Computed values

| Formula | Symmetry | Case | Method | Remark | Result | experiment |
|---|---|---|---|---|---|---|
| tetragonal Sr7Ti9P4O16 | P4/mmm | - | r²SCAN | - | formation energy -2.87 eV per atom | - |
| Hg2BrF3 | P3m1 | - | r2SCAN+D4 | - | theoretical band gap 0.51 eV | - |
| chalcopyrite MgSnP2 | - | - | r²SCAN | without LO-TO splitting | highest zone-center phonon frequency 365 cm⁻¹ | - |
| YCI | C2/m | - | r2SCAN+rVV10, from the Fermi surface | - | mean plasma frequency 2.94 eV | - |
| triclinic MnFeO3 | P-1 | - | r2SCAN+U | - | formation energy -1.84 eV per atom | - |
| CsB(OH)4 | P4212 | - | r²SCAN | - | density 3.24 g/cm³; energy above competing phases 8 meV/atom; cohesive energy 4.39 eV/atom | - |
| cubic cesium hexabromotungstate(IV) (Cs2WBr6) | Fm-3m | - | r2SCAN+rVV10 | - | formation energy -1.31 eV per atom | formation enthalpy -1132 kJ/mol (single crystal, 298 K) |
| sulvanite Cu3NbSe4 | P-43m | - | r2SCAN+rVV10 | - | static dielectric constant 7.5 | - |
| orthorhombic ThNbB4 | Cmmm | - | r²SCAN | - | formation energy -0.66 eV per atom | - |
| tetragonal copper chromite | I41/amd | - | r2SCAN+U | - | volume 10.2 Å³ per atom | volume 10.10 Å³/atom (293 K, diffraction) |
| RbKCl2F2 | I4mm | - | r²SCAN | - | net magnetic moment 0.00 μB per atom | - |
| orthorhombic Sr4NiAg | Pmc21 | - | r²SCAN | - | net magnetic moment 0.00 μB per atom | - |
| orthorhombic Li7BaCd | Amm2 | - | r²SCAN | - | net magnetic moment 0.00 μB per atom | - |
| CaAcSb | I4/mmm | - | GGA-PBEsol | - | density 6.49 g/cm³; states at Fermi level 0.60 per eV per atom | - |
| monoclinic Y2Ti3MoO12 | P21 | - | r²SCAN | - | volume 11.4 Å³ per atom | - |
| monoclinic RbNaTa2O6 | C2/m | - | r²SCAN | - | net magnetic moment 0.00 μB per atom | - |
| rhombohedral aluminum carbide | - | - | HSE | - | theoretical least direct gap 2.90 eV | - |
| trigonal HoCuS2 | P3m1 | - | r2SCAN+rVV10 | - | density 6.15 g/cm³; energy above competing phases 10 meV/atom | - |
| orthorhombic cesium tetrabromoaluminate (CsAlBr4) | Pnma | - | r2SCAN+rVV10 | - | volume 36.5 Å³ per atom | volume 38.05 Å³/atom (293 K, diffraction) |
| tetragonal TbAg2Si2 | I4/mmm | - | r²SCAN | - | formation energy -0.43 eV per atom | - |
| Mg4HgO5 | R-3m | temperature: 300, mass of: Hg, mass: 24.3 | Boltzmann equation in r2SCAN, with Hg's mass set to 24.3 | - | mean lattice thermal conductivity at 300 K by the Boltzmann equation in r2SCAN, with one element's mass changed 17.54 W/(m K); lattice thermal conductivity in its best direction at 300 K by the Boltzmann equation in r2SCAN, with one element's mass changed 20.73 W/(m K); lattice thermal conductivity in its worst direction at 300 K by the Boltzmann equation in r2SCAN, with one element's mass changed 11.17 W/(m K); ratio of the best direction's lattice thermal conductivity to the worst's at 300 K by the Boltzmann equation in r2SCAN, with one element's mass changed 1.86; mean lattice thermal conductivity with one isotope of each element at 300 K by the Boltzmann equation in r2SCAN, with one element's mass changed 18.47 W/(m K); mean width of the phonons, as a share of their frequency, at 300 K by the Boltzmann equation in r2SCAN, with one element's mass changed 1.1 % | - |
| rhombohedral cesium hexafluoroantimonate (CsSbF6) | R-3 | - | r²SCAN | - | theoretical band gap 6.45 eV | - |
| Heusler ScCu2Al | - | - | isotropic Eliashberg theory in r2SCAN | - | superconducting temperature by isotropic Eliashberg theory in r2SCAN 0.0 K | - |
| cubic ZrTc2 | Fd-3m | - | r²SCAN | - | logarithmic mean energy of the phonons that couple in r2SCAN 12.4 meV; London penetration depth without defects in r2SCAN 61 nm; coherence length without defects in r2SCAN 8 nm; spread of the superconducting gap over the Fermi surface in r2SCAN 28 %; product of λ and the phonons' mean square energy in r2SCAN 422 meV² | - |